{"compound": "InGa5N6", "space_group": "R3", "system": "Ga-site Zn (Zn_Ga) (site 2 of 3), 20% Zn-doped", "method": "DFT (PBEsol)", "remark": "doubtful", "net spin moment of the cell [μB]": 0.115, "largest spin moment on one atom [μB]": 0.023}
{"compound": "CaSnO3", "space_group": "R-3", "system": "(0001) surface, 10.2 Å film", "lab value": "CaSnO3 (Pnma): ionisation energy 8.305 eV (film, 12 nm, in situ UPS)", "method": "DFT (PBEsol)", "ionization potential [eV]": 4.41}
{"compound": "B20 RuGe", "space_group": "P213", "system": "(001) surface, 7.2 Å film", "method": "DFT (PBE)", "surface energy [J/m2]": 1.63}
{"compound": "CdLi2SiO4", "space_group": "Pmn2_1", "method": "MACE-MPA-0 (machine-learned potential)", "formation energy [eV/atom]": -2.32}
{"compound": "NbP2", "space_group": "C2/m", "method": "r2SCAN meta-GGA", "shortest distance between two atoms [Å]": 2.192}
{"compound": "Ga2Cs2Br3Cl3", "space_group": "Fmm2", "system": "(110) slab, 15.0 Å thick layer", "method": "DFT (PBEsol)", "surface energy [J/m2]": 0.15}
{"compound": "Al2InSc3N6", "space_group": "Cm", "method": "r2SCAN meta-GGA", "volume [Å³/atom]": 10.6}
{"compound": "YAuGe", "space_group": "P63mc", "system": "(11-20) surface, 6.6 Å film", "method": "r2SCAN+rVV10", "work function [eV]": 4.28}
{"compound": "Heusler Co2MnSi", "space_group": "Fm-3m", "system": "(110) slab, 3.9 Å thick layer", "method": "DFT (PBEsol)", "surface energy [J/m2]": 2.48}
{"compound": "CeCo2Si2", "space_group": "I4/mmm", "system": "(100) surface, 7.8 Å film", "method": "r2SCAN meta-GGA", "work function [eV]": 4.14}
{"compound": "Ga2AlAs2Sb", "space_group": "Pmn21", "method": "DFT (PBEsol)", "volume [Å³/atom]": 24.8}
{"compound": "PtZrSi", "space_group": "F-43m", "system": "(110) slab, 4.3 Å thick layer", "method": "PET-OMAD-S (machine-learned potential)", "surface energy [J/m2]": 1.99}
{"compound": "MoVS4", "space_group": "P-6m2", "system": "neutral S vacancy (next to 3 Mo), 24-atom cell", "method": "PBE+D3(BJ)", "density of states within about 0.4 eV of the Fermi level [states/eV per atom]": 0.360, "spin polarisation near the Fermi level [%]": -18.56, "net spin moment of the cell [μB]": 3.056, "largest spin moment on one atom [μB]": 0.626}
{"compound": "c-Na3PS4", "system": "(001) slab, 10.4 Å thick layer", "method": "DFT (PBEsol)", "ionization potential [eV]": 5.75}
{"compound": "bcc Nb", "system": "(111) slab, 9.4 Å thick layer", "lab value": "work function 4.36 eV (bcc, single crystal, (111) face)", "method": "optB88-vdW", "work function [eV]": 4.06}
{"compound": "hexagonal GaS", "system": "2D slab, 1 ML", "lab value": "GaS (P63/mmc): ionisation energy 6.5 eV (ultraviolet photoemission in ultrahigh vacuum)", "method": "DFT (PBE)", "ionization potential [eV]": 6.28}
{"compound": "GaAl3Pb2O8", "space_group": "P1", "method": "SevenNet-l3i5 (machine-learned potential)", "shear modulus (Hill average) [GPa]": 34.05, "Young's modulus (Hill average) [GPa]": 86.43, "highest zone-centre vibration of the computed cell [cm⁻¹]": 853.2, "energy of mixing from PbGa2O4 and PbAl2O4 in the Ama2 structure [meV/atom]": 3.687, "Poisson's ratio (Hill average)": 0.269, "longitudinal speed of sound in a polycrystal [km/s]": 4.434}
{"compound": "Si2CGe", "space_group": "P3m1", "system": "(11-20) surface, 6.9 Å film", "method": "DFT (PBE)", "mean distance to the nearest neighbour [Å]": 2.006, "distance between the film's outermost nuclei [Å]": 6.849, "shortest distance between two atoms [Å]": 1.832}
{"compound": "Cd2MgSe2S", "space_group": "P2_1", "method": "DFT-LDA", "hole mass (harmonic mean over directions) [m_e]": 0.349, "energy of mixing from Cd3Se2S and Mg3Se2S in the Cmc21 structure [meV/atom]": 2.966}
{"compound": "Mo4TaSc", "space_group": "F-43m", "method": "SevenNet-l3i5 (machine-learned potential)", "shear modulus (Hill average) [GPa]": 31.70, "Young's modulus (Hill average) [GPa]": 91.00, "elastic constant C11 [GPa]": 262.5, "elastic constant C12 [GPa]": 220.6, "elastic constant C44 [GPa]": 41.81}
{"compound": "SnGe2", "space_group": "P-3m1", "system": "(10-11) surface, 7.0 Å film, hydrogen-capped", "method": "AM05", "density of states within about 0.2 eV of the Fermi level [states/eV per atom]": 0.042}
{"compound": "1T-TaS2", "space_group": "P-3m1", "lab value": "a = 3.346, c = 5.86 Å (α, CdI2 type (C6), X-ray diffraction), density 7.1 g/cm³ (1s, pycnometry)", "method": "PBE+D3(BJ)", "lattice constant a [Å]": 3.328, "lattice constant c [Å]": 5.774, "density [g/cm³]": 7.349, "mean distance to the nearest neighbour [Å]": 2.467, "mean spacing of the layers [Å]": 5.774}
{"compound": "Hf3Ge3N4O6", "space_group": "Amm2", "method": "MACE-MPA-0+D3(BJ) (machine-learned potential)", "bulk modulus [GPa]": 150}
{"compound": "Al4Ni3", "space_group": "C2/m", "system": "(001) slab, 4.6 Å thick layer", "method": "DFT-LDA", "remark": "doubtful: it includes the strain energy of another functional's geometry", "surface energy [J/m2]": 1.46}